orthorhombic iron(II) selenate (space group Cmcm) was studied in r2SCAN+rVV10 (remark: not the ground state), where its density of states within about 0.4 eV of the Fermi level equals 0.162 states/eV per atom, its spin polarisation near the Fermi level equals 72.69 % and its largest spin moment on one atom equals 3.665 μB. Within TM, La3PtPd8 (space group R-3m) is found to have a density of states within about 0.4 eV of the Fermi level of 0.576 states/eV per atom. cubic Ru11Si5 (space group Pm-3m) was studied in GGA-PBEsol, where its density of states within about 0.4 eV of the Fermi level equals 0.884 states/eV per atom, its spin polarisation near the Fermi level equals -10.46 % and its largest spin moment on one atom equals 0.685 μB. Within GGA-PBEsol, CrSn2O6 (space group P42/mnm) (-1.6% uniaxial strain along [110]) is found to have a density of states within about 0.4 eV of the Fermi level of 0.252 states/eV per atom, a spin polarisation near the Fermi level of 99.97 %, a largest spin moment on one atom of 1.980 μB, an energy relative to the unstrained cell of 3.536 meV/atom and a uniaxial stress, positive in tension of -5.980 GPa. Within r2SCAN meta-GGA, hexagonal VCo3 (space group P63/mmc) (-3% isotropic strain within the (10-10) plane) is found to have a density of states within about 0.4 eV of the Fermi level of 0.786 states/eV per atom, an energy relative to the unstrained cell of 36.38 meV/atom and a mean in-plane stress, positive in tension of -19.42 GPa. trigonal ordered LiGaSe1.75Te0.25 (space group P3m1) was studied in rev-vdW-DF2, where its density of states within about 0.4 eV of the Fermi level equals 0.369 states/eV per atom. monoclinic Fe2Pt2Pd5 (space group C2/m) (spin-paired calculation) was studied in OFR2, where its density of states within about 0.4 eV of the Fermi level equals 1.815 states/eV per atom. Hf3Ti2Se7Te3 (space group P3m1) was studied in HSE06+D3(BJ), where its density of states within about 0.4 eV of the Fermi level equals 0.198 states/eV per atom. Within r2SCAN meta-GGA, triclinic ordered CrSb0.25P1.75 (space group P1) (at a pressure of 20 GPa) is found to have a density of states within about 0.4 eV of the Fermi level of 0.304 states/eV per atom. Within GGA-PBEsol, tetragonal Mn5Ge3 (space group I4/mcm) is found to have a density of states within about 0.4 eV of the Fermi level of 1.054 states/eV per atom, a spin polarisation near the Fermi level of 18.72 % and a largest spin moment on one atom of 2.138 μB. When Mn5Ge3 (hexagonal D8_8 Mn5Si3-type, P63/mcm) is measured, the ordered moment is 2.6 μB (for Mn, magnetometry). Within HISS, monoclinic Ni8As2P (space group C2/m) (+1.6% biaxial strain parallel to (001), zero out-of-plane strain) is found to have a density of states within about 0.4 eV of the Fermi level of 0.299 states/eV per atom. hexagonal TaIr3Al2 (space group P63/mmc) was studied in rVV10, where its density of states within about 0.4 eV of the Fermi level equals 0.417 states/eV per atom.